Computed values

Calculations on Ag₂GeHgTe₄ in I4̄, #82 with HSE yield a calculated minimum direct band gap of 0.57 eV, a crystal density of 6.40 g/cc and an energy relative to competing phases of -14 meV/atom.
With r2SCAN+U, we obtain for the manganese chromium oxide MnCr₂O₈ in P1̄, #2 a ΔH_f of -1.59 eV/atom.
Calculations on the intermetallic Ta₄W₃Ru(111) surface in Pmmm, #47 with r²SCAN yield a surface energy γ of 3.37 J m⁻².
With linear response in r2SCAN, we obtain for La6ZnSi2 in Immm a dimensionless e-ph coupling constant of 0.58.
With r2SCAN+rVV10, we obtain for the sodium cadmium phosphide NaCd₄P₃ in R3̄m, #166 a ΔH_f of -0.25 eV/atom.
Experiment gives K2V3O8 (P4bm) an optical gap of 0.5 eV (in the basal plane, ab-plane reflectance with Kramers-Kronig analysis). With HSE, we obtain for the potassium vanadium oxide K₂V₃O₈ in P4bm, #100 a calculated E_gap of 2.88 eV.
With HSE, we obtain for the lanthanum copper sulfide LaCu₃S₃ in P3̄1m, #162 a ΔH_f of -1.07 eV/atom.
Calculations on CHf₃Sb in Cmcm, #63 with r²SCAN yield a ΔH_f of -0.80 eV/atom.
Calculations on chalcopyrite CuGaSe2 in I-42d (temperature: 300, bands: hse06, carriers: electrons, doping: 19) with AMSET without the carriers' screening of phonons (r2SCAN's bands fitted to HSE06's, with spin-orbit coupling) yield an AMSET-predicted Seebeck coefficient α at 300 K for 10¹⁹ cm⁻³ electron doping of -86 μV/K, a peak n-type thermoelectric power factor S²σ at 300 K from AMSET of 6.0 μW/(cm K²), an AMSET power factor at 300 K and optimal electron doping along the most favourable axis of 6.0 μW/(cm K²), an n-type power factor anisotropy at 300 K (AMSET, best-axis peak over worst-axis value at the same doping) of 1.0 and a peak n-type ZT at 300 K with an assumed lattice thermal conductivity of 0.16.
With r2SCAN+U, we obtain for I₂MgO₆ in P2₁, #4 a shear modulus G of 23 GPa and an elastic modulus of 57 GPa.
With GGA-PBEsol, we obtain for LiVAs in P4/nmm a crystal density of 4.88 g/cc, an energy relative to competing phases of 49 meV/atom and a total DOS at the Fermi energy of 0.53 per eV per atom.
Calculations on half-Heusler BiNiY in F4̄3m, #216 with Boltzmann equation in the hybrid HSE06 yield a relative coherence contribution to the lattice thermal conductivity at 300 K (BTE, HSE06) of 0.85 %, a κ_L anisotropy (max/min) at 300 K from the HSE06 phonon BTE of 1.00, a lattice thermal conductivity along the least conductive direction at 300 K (BTE, HSE06) of 7.65 W m-1 K-1, a mean relative phonon linewidth at 300 K (BTE, HSE06) of 0.72 % and a κ_l,avg (HSE06, T = 300 K) of 7.65 W m-1 K-1.